Simulation summary

r²SCAN run on monoclinic Pd2PtB [C2/c, #15] finished: energy of formation = -0.29 eV/atom
r²SCAN run on rhombohedral Sr4HfIr2TaO12 [R-3, #148] finished: calculated band gap = 0.00 eV
r²SCAN run on cubic Co2NbIn [Fm-3m, #225], elements: metals finished: energy of the cheapest swap of two unlike atoms = 1.39 eV
HSE run on Li4WO5 [P-1] finished: calculated band gap = 5.09 eV; vs experimental value: optical gap = 4.12 eV (powder, absorption onset in UV-Vis diffuse reflectance)
r²SCAN+U run on TiO(SO4) [P4/n], (111) surface finished: surface energy = 0.56 J/m2
HSE06+D3 run on rhombohedral ZnAlAsTe [R3m, #160] finished: volume = 24.6 Å³/atom
r²SCAN run on tetragonal CoPd2 [I4/mmm, #139] finished: largest atomic moment = 2.25 μB, magnetisation = 0.76 T, size of the spin polarisation at Fermi level = 60 %, lead of parallel spins over the best other order = 48 meV per magnetic atom
RPBE run on trigonal Mo3N3H [P321, #150], (0001) face finished: adsorption energy of H by RPBE = -0.27 eV
r²SCAN run on GdSc3S6 [P21/m] finished: volume = 20.5 Å³/atom
r²SCAN+rVV10 run on trigonal Na2Th2In2N [P-3m1, #164] finished: net moment = 0.00 μB/atom
r²SCAN run on cubic ordered Sr3Ge0.75Si0.25O2 [I23, #197] finished: volume = 22.2 Å³/atom
r²SCAN run on orthorhombic CrZr3N6 [Cmc2_1, #36] finished: bulk modulus = 197 GPa
r²SCAN+rVV10 run on AgCuMgSiTe4 [Pc] finished: energy of formation = -0.31 eV/atom
r²SCAN run on cubic silver metaantimonate [Pn-3, #201] finished: calculated band gap = 0.72 eV; vs experimental value: AgSbO3 (ilmenite, R-3): band gap = 2.5 eV (ceramic, 300 K, spectroscopic ellipsometry)
DD-r²SCANH with spin-orbit coupling run on monoclinic lutetium hafnate [C2/m, #12] finished: calculated band gap = 7.06 eV
r²SCAN+rVV10 run on monoclinic titanium(IV) pyrophosphate [P2_1/c, #14] finished: net moment = 0.00 μB/atom